First-principles data

[SCAN] (100) Rb2MgCl2Br2 surface in I4/mmm, No. 139, film thickness 12.5 Å: theoretical Eg (direct) = 4.596 eV
[HISS] (010) K2SrCd2O4 surface in C2/m, No. 12, film thickness 3.7 Å: theoretical Eg (direct) = 3.178 eV
[HSE06+D3(BJ)] ordered W0.5Mo0.5S2 in Cmm2, No. 35, ultrathin sheet, N = 3 layers: theoretical Eg (direct) = 2.170 eV; vs experiment: bulk W0.5Mo0.5S2 (alloy, P63/mmc): smallest direct gap = 1.92 eV (80 K, reflectance)
[HSEsol] (100) ordered ZnSn0.5Ge0.5As2 surface in I-4, No. 82, film thickness 14.4 Å: theoretical Eg (direct) = 1.034 eV
[HSE06+D3] 16H polytype of cadmium iodide in P63mc, No. 186, ultrathin sheet, N = 2 layers: theoretical Eg (direct) = 3.591 eV; vs experiment: CdI2 (4-layer polytype, P-3m1): smallest direct gap = 3.6 eV (film, 150 nm, 295 K, optical absorption)
[HSE12s] (100) Zn4O3S surface in I-42m, No. 121, film thickness 11.9 Å: theoretical Eg (direct) = 1.158 eV
[HSE03] Y2LuScO6 in P21/c, (010) surface, 10.9 Å film: theoretical Eg (direct) = 4.597 eV
[r2SCAN] (110) SrCaGe surface in F-43m, No. 216, film thickness 10.4 Å: theoretical Eg (direct) = 0.650 eV
[HSE06] (100) Na2MgSnSe4 surface in I-4, No. 82, film thickness 10.3 Å: theoretical Eg (direct) = 2.727 eV
[PBEsol] KLiS in P4/nmm, (100) surface, 17.1 Å film: theoretical Eg (direct) = 2.684 eV
[HSEsol+SOC] (110) half-Heusler ZrNiGe surface, film thickness 8.2 Å: theoretical Eg (direct) = 0.438 eV
[r2SCAN+SOC] ScSeS in P-1, No. 2: theoretical Eg (direct) = 1.469 eV
[HSE06] ZnTe in P42/mnm, (100) surface, 11.1 Å film: theoretical Eg (direct) = 2.556 eV; vs experiment: bulk ZnTe (F-43m): band gap = 2.26 eV (298 K)
[rVV10] SbSeCl in P3m1, No. 156, ultrathin sheet, N = 2 layers: theoretical Eg (direct) = 0.853 eV
[HSE12s] (100) Mg2AgAlS4 surface in I-42m, No. 121, film thickness 11.3 Å: theoretical Eg (direct) = 2.682 eV
[PBEsol] KAl2NbO6 in C2/c, (001) surface, 5.7 Å film: theoretical Eg (direct) = 3.918 eV
[PBEsol] (100) CaAg2SiSe4 surface in I222, No. 23, film thickness 10.6 Å (remark: doubtful: the cells may differ in a second way, such as a distortion that only some of them made, so their differences needn't come from the stated change): theoretical Eg (direct) = 0.772 eV
[PBEsol] (100) ordered Cd0.4Zn0.6S0.6Se0.4 surface in Imm2, No. 44, film thickness 7.9 Å: theoretical Eg (direct) = 1.770 eV
[HSE06] (100) Ga3Al2N2P3 surface in I-4m2, No. 119, film thickness 5.4 Å (remark: doubtful: the cells may differ in a second way, such as a distortion that only some of them made, so their differences needn't come from the stated change): theoretical Eg (direct) = 0.668 eV
[HSE03] (010) KCaBrI2 surface in P21/m, No. 11, film thickness 9.1 Å: theoretical Eg (direct) = 4.593 eV
[HSE06] Cd3ZnS2Te2 in P3m1: theoretical Eg (direct) = 0.961 eV, harmonic average of the effective mass of holes over crystal directions = 0.343 m_0
[HISS] lanthanum orthoantimonate (LaSbO4) in C2/c, No. 15: theoretical Eg (direct) = 5.188 eV
[SOGGA] (001) HgPb2Br4 surface in C2/m, No. 12, film thickness 7.2 Å: theoretical Eg (direct) = 1.654 eV
[HSE12s] Ti2Te3 in C2/m, (010) surface, 7.5 Å film: theoretical Eg (direct) = 0.760 eV